Simulation summary

compound & space group & system & theory & calculated minimum direct band gap [eV] & measured \\
\hline
WSSe & R3m & - & HSE06@PBE & 2.368 & WSSe (alloy, P63/mmc): optical gap 1.77 eV (1 layer, micro-photoluminescence peak) \\
HfS3 & P21/m & - & PBE0 & 2.936 & HfS3 (monoclinic ZrSe3-type, P21/m): smallest direct gap 2.3 eV (nanostructure, UV-vis-NIR absorption) \\
delafossite CuGaO2 & R-3m & - & AM05 & 1.584 & CuGaO2 (Pna21): band gap 1.47 eV (powder, diffuse reflectance absorption edge) \\
InGa2P3 & P63mc & on the lattice of InGa2As3 & HSE & 0.840 & - \\